CuHgInTe3 (Cm), neutral copper antisite on the tellurium site (next to 1 Cu, 1 Hg and 2 In), relative to the pure elements, supercell of 36 atoms by DFT (r2SCAN) (remark: doubtful) -> formation energy 2.72 eV
Pd7InGe2 (I4/mmm), (100) surface plane, 4.0 Å thick by hybrid DFT (HSE06) -> computed VBM–CBM gap 0.00 eV
stishovite (SiO2), selenium atom occupying a silicon lattice site, 12.5% Se-doped by hybrid DFT (HSE06) -> computed widest gap in the density of states around EF 4.292 eV, computed HOMO-LUMO gap 4.292 eV; vs expt.: undoped SiO2 (P42/mnm): optical gap 8.75 eV (single crystal, 290 K, optical absorption threshold)
CrMoAs2 (Pmc21) by DFT (r2SCAN) -> formation energy from the elements -0.13 eV/atom
DyCd2 (P6/mmm) by DFT (PBEsol) -> V/N 23.6 Å3/atom
CdSn3Te4 (P4/mmm), (110) surface, 9.3 Å film by hybrid DFT (HSE06) (remark: doubtful) -> computed VBM–CBM gap 0.61 eV; vs expt.: CdSn3Te4 (rock salt, Fm-3m): optical gap 0.8 eV (film, direct, optical transmittance)
Na3TaTe4 (R3m) by DFT (PBEsol) -> direction-averaged hole mass mh (harmonic mean) 0.399 m_e
AgCu4Al3 (Pmma), neutral silver antisite on the aluminum site (site 1 of 3), simulation box of 32 atoms by hybrid DFT (HSE06) -> N(E) within ~0.4 eV of EF 0.192 states/eV per atom
NbCoB2 (Pnma) by r2SCAN+rVV10 -> N(E) within ~0.4 eV of EF 0.495 states/eV per atom
ordered Sn0.5GeSi1.5N4 (Pm), indium atom occupying a germanium lattice site (site 1 of 2), substitution level 1/4 by MS2 -> total spin magnetic moment of the cell 1 μ_B, largest on-site spin moment 0.390 μ_B
FeCoPd4 (P4/mmm) by EAM (force field) -> V/N 13.7 Å3/atom
CdGaSbSe (R3m) by DFT (PBEsol) (remark: without LO-TO splitting) -> top zone-centre optical mode 222 cm^-1
Ti5MoC6 (C2/m) by PET-OMat-S (machine-learned potential) -> formation energy from the elements -0.78 eV/atom
Fe3Co2Pt2Ni5 (Pmm2) by DFT (PBEsol) -> N(E) within ~0.4 eV of EF 0.849 states/eV per atom, spin polarisation of the electronic states near the Fermi level -42.35 %, largest on-site spin moment 2.924 μ_B
Ca4PdIn (C2/c), (001) surface plane, 11.2 Å thick by r2SCAN+rVV10 -> vacuum work function 2.97 eV
BaPb2C2O6F2 (R-3m), two-dimensional structure, 2 layers thick by HSE12s -> computed minimum direct energy gap 5.574 eV
Ag2W2O7 (P-1) by hybrid DFT (HSE06) -> computed widest gap in the density of states around EF 2.862 eV, computed HOMO-LUMO gap 2.862 eV
Fe4CoAl5 (P4/mmm), Au substituting for Co, 1 in 4 by BEEF-vdW -> N(E) within ~0.4 eV of EF 0.936 states/eV per atom, spin polarisation of the electronic states near the Fermi level -50.58 %, largest on-site spin moment 1.169 μ_B
ScCu5Ga6Si (P1), distant dopant pair by MACE-MPA-0 (machine-learned potential) -> pairwise interaction energy ΔE_int (positive = repulsive) -0.115 eV
Ca2Zn7Al (P-4m2) by DFT (r2SCAN) -> N(E) within ~0.4 eV of EF 0.452 states/eV per atom
y-Y2Si2O7, iron atom occupying a silicon lattice site (site 1 of 2), substitution level 1/8 by hybrid DFT (HSE06) -> computed widest gap in the density of states around EF 2.628 eV, computed HOMO-LUMO gap 2.628 eV, total spin magnetic moment of the cell 4 μ_B, largest on-site spin moment 3.096 μ_B
Ti2VO4 (Fdd2), (100) surface plane, 4.7 Å thick by DFT (PBEsol) -> net magnetic moment μ 0.00 μB per atom
Mg3In2SnO8 (Cm), neutral magnesium vacancy defect (site 1 of 3), simulation box of 28 atoms by DFT (PBEsol) -> total spin magnetic moment of the cell 2 μ_B, largest on-site spin moment 0.657 μ_B
CoPd3Ni4 (I4/mmm), (100) surface plane, 7.4 Å thick by DFT (r2SCAN) -> vacuum work function 4.81 eV